Computed values

We ran DFT-HSE06 on BaCaBiSbO6 [R3] and found that its ΔE_f is -2.07 eV per atom.

We ran DFT-r2SCAN on Pd3Ni3GeSi2 [P-6] and found that its phonon resistivity ρ_ph perpendicular to c at T = 300 K is 18.22 μΩ-cm, its phonon-limited resistivity along the c axis at 300 K is 18.46 μΩ-cm, its λ_ep is 0.218 and its electron MFP at 300 K is 12.30 nm.

When NbN (P-6m2) is measured, the volume is 10.44 Å³/atom (diffraction). When WC-type niobium nitride [P-6m2] is calculated with AM05, the cell volume per atom is 10.7 Å3/atom.

When In5As2Sb3 [R3m] (-0.75% biaxial strain in the (11-20) plane) is calculated with DFT-r2SCAN, the lowest optical phonon frequency at Γ (imaginary shown as negative) is 26.51 cm⁻¹.

We ran vdW-DF2 on InAl3N3As [R3m] and found that its cell volume per atom is 15.4 Å3/atom.

We ran B1WC on ZnAlBTe4 [I-4] and found that its calculated minimum direct band gap is 2.583 eV.

When NaLiTeO4 [I-4] (+2.4% uniaxial strain along [110]) is calculated with PET-OMAD-S (machine-learned potential), the cell volume per atom is 16.8 Å3/atom.

We ran LAK on Cu3AsS4 [P-43m] (-1% uniaxial strain along [110]) and found that its density of states within about 0.2 eV of the Fermi energy is 0.254 states/eV per atom.

We ran PET-MAD-S 1.6 (machine-learned potential) on NaCsTa2S4 [P-3m1] and found that its C44 is 39.58 GPa, its Hill-averaged Poisson ratio is 0.241, its longitudinal sound velocity v_l (polycrystalline) is 4.609 km s⁻¹, its polycrystalline transverse sound velocity is 2.694 km s⁻¹ and its Θ_D (elastic) is 327.2 K.

We ran DFT-PBEsol on Heusler FeCo2Ga (+0.75% uniaxial strain along [111]) and found that its density of states within about 0.2 eV of the Fermi energy is 0.288 states/eV per atom, its average v_F is 5.893 10⁵ m/s, its spin polarization near the Fermi level is 51.93 %, its largest local magnetic moment (spin contribution) is 2.767 μ_B, its E(ε) − E(0) is 0.695 meV atom⁻¹ and its applied uniaxial stress (σ > 0 for tension) is 2.623 GPa.

We ran GAM on Hf4PdZn [Cmmm] (remark: without LO-TO splitting) and found that its maximum zone-center phonon frequency (no LO-TO splitting) is 180 cm⁻¹.

When CuAg3 [P-6m2] is calculated with DFT-r2SCAN, the density is 10.05 g cm⁻³, the mean nearest-neighbor separation is 2.731 angstrom, the cell parameter a is 2.847 angstrom, the c is 9.113 angstrom and the average Cu-site bond length (12 nearest neighbors) is 2.769 angstrom.

We ran DFT-r2SCAN on Mg5PdGa [P4/mmm] and found that its density of states within about 0.2 eV of the Fermi energy is 0.311 states/eV per atom.

Experimentally, Sr2Fe2OS2F2 (I4/mmm) has a volume of 16.32 Å³/atom (293 K, diffraction). We ran DFT-PBEsol on Sr2Fe2OS2F2 [I4/mmm] and found that its cell volume per atom is 15.3 Å3/atom.

When In2Al2PAs3 [R3m] is calculated with DFT-r2SCAN, the cell volume per atom is 24.9 Å3/atom.

When V6Mo3MnCr2 [Cmmm] is calculated with PET-OMat-S (machine-learned potential), the cell volume per atom is 13.4 Å3/atom.

When AlGa3Se4F4 [P3m1] (on the lattice of AlGa3S4F4) is calculated with vdW-DF3-opt2, the calculated VBM–CBM gap is 2.66 eV.

We ran PBEsol+DMFT on Ta2Co [I4/mcm] (-2% biaxial strain in the (001) plane) and found that its largest paramagnetic-state d-shell local moment at long times is 0.089 μ_B, its largest instantaneous d-shell magnetic moment is 1.424 μ_B and its quasiparticle mass enhancement is 1.067.

When InPtPd2 [P4/mmm] is calculated with DFT (LDA), the cell volume per atom is 15.3 Å3/atom.

When LiCuGa2Se3S [P1] is calculated with HSEsol, the electron effective mass is 0.18 m_e.

When CaHgCl2 [R-3m] is calculated with DFT (LDA) (remark: doubtful: it relaxed to a cell whose proportions differ from the given one's by over 8%), the hole effective mass (harmonic mean over directions) is 1.437 m_e, the Hill-averaged shear modulus G_H is 7.59 GPa, the VRH-averaged elastic modulus E is 19.89 GPa, the C11 is 35.16 GPa and the C12 is 10.18 GPa.

We ran DFT-HSE06 on CuZnIn [F-43m] (on the lattice of PtZnIn) (remark: without LO-TO splitting) and found that its maximum zone-center phonon frequency (no LO-TO splitting) is 149 cm⁻¹.

When FeGa [Cmcm] is calculated with DFT-r2SCAN (remark: not the ground state), the ΔE_f is 0.05 eV per atom.

As measured, TaAl3 (I4/mmm) has a volume of 15.75 Å³/atom (293 K, diffraction). When D022 TaAl3 [I4/mmm] is calculated with EAM (force field), the cell volume per atom is 16.8 Å3/atom.

When Ge5S4Te [R-3m] is calculated with DFT-HSE06, the calculated minimum direct band gap is 0.307 eV.

We ran DFT-r2SCAN on NaIn3P2S2 [P-4m2] and found that its electron effective mass is 0.15 m_e.

When VB2 [R-3m] is calculated with LDA+SOC, the density of states within about 0.2 eV of the Fermi energy is 0.199 states/eV per atom.

We ran DFT-r2SCAN on Ir3In [Pm-3m] and found that its density of states within about 0.2 eV of the Fermi energy is 0.970 states/eV per atom.

We ran DFT-r2SCAN on Mg2STe [P3m1] (remark: without LO-TO splitting) and found that its maximum zone-center phonon frequency (no LO-TO splitting) is 394 cm⁻¹.

We ran DFT-PBEsol on β-tellurium trioxide (at 4 GPa) and found that its Hill-averaged shear modulus G_H is 105.4 GPa, its VRH-averaged elastic modulus E is 244.2 GPa, its C11 is 224.5 GPa, its C12 is -0.72 GPa, its C13 is 100.9 GPa and its C33 is 289.4 GPa.

We ran B1WC on Ba2AlBiO6 [Fm-3m] and found that its cell volume per atom is 13.0 Å3/atom.

When Ta4Ru3 [P6/mmm] is calculated with PET-OMat-S (machine-learned potential), the Hill-averaged shear modulus G_H is 70.91 GPa, the VRH-averaged elastic modulus E is 192.1 GPa, the C11 is 362.1 GPa, the C12 is 186.9 GPa, the C13 is 113.3 GPa and the C33 is 433.1 GPa.